DFT results

CuFeBr2I2 in P1, +2% biaxial strain in the (001) plane by r2SCAN+rVV10 -> average volume per atom 31.9 Å3/atom
GaIn3P3Sb in Cm, #8, -1.5% [010] uniaxial strain by DFT-r2SCAN -> ΔE vs. the undeformed cell 1.719 meV per atom, σ (uniaxial, tension positive) -1.381 GPa
SiC in P3m1, +2% uniaxial strain along [1-100] by PET-OMAD-S (machine-learned potential) -> average volume per atom 10.5 Å3/atom; vs experiment: unstrained SiC (R3m): volume = 10.33 Å³/atom (diffraction)
WCo2Ge2 in I4/mmm, #139 by DFT-r2SCAN -> average volume per atom 13.3 Å3/atom